Calculated properties

[PET-OMAD-S (machine-learned potential)] tetragonal HfAlC2 (hafnium aluminum carbide) (space group No. 123): volume per atom = 11.3 Å³ per atom
[SevenNet-l3i5 (machine-learned potential)] tetragonal ordered Zr0.5Ti0.5O2 (space group No. 119), +1% uniaxial strain along [110]: volume per atom = 13.3 Å³ per atom
[PET-OMat-S (machine-learned potential)] YRe2SiC (space group Cmcm), +1.5% uniaxial strain along [100]: volume per atom = 15.8 Å³ per atom
[DFT (PBE)] cubic ordered Ba0.5Sr0.5TiO3 (space group No. 225), +2% biaxial strain in the (111) plane: volume per atom = 13.1 Å³ per atom
[DFT (PBE)] orthorhombic LiAlSn2O6 (lithium aluminum tin oxide) (space group No. 25): volume per atom = 12.6 Å³ per atom
[DFT (PBE)] cubic CsKPtF6 (cesium potassium platinum fluoride) (space group No. 216): volume per atom = 20.4 Å³ per atom
[PET-MAD-S 1.6 (machine-learned potential)] monoclinic HfWO4 (hafnium tungsten oxide) (space group No. 7), -0.8% biaxial strain in the (010) plane: volume per atom = 10.9 Å³ per atom
[MACE-MPA-0 (machine-learned potential)] rhombohedral manganese orthotellurate (space group No. 148), -0.5% uniaxial strain along [11-20]: volume per atom = 12.7 Å³ per atom; vs experiment: unstrained Mn3TeO6 (R-3): volume = 12.11 Å³/atom (293 K, diffraction)
[GFN1-xTB (tight binding)] cubic bismuth diselenide (space group No. 205): volume per atom = 26.8 Å³ per atom
[DFT (PBE)] In5PAs4 (space group I-4m2), +1.5% biaxial strain in the (001) plane: volume per atom = 29.4 Å³ per atom
[r2SCAN meta-GGA] trigonal Ca-Mg-Bi compound CaMg2Bi2 (space group No. 164): volume per atom = 30.0 Å³ per atom; vs experiment: volume = 29.57 Å³/atom (173 K, diffraction)
[r2SCAN meta-GGA] cubic Si3P4 (space group No. 227): volume per atom = 17.1 Å³ per atom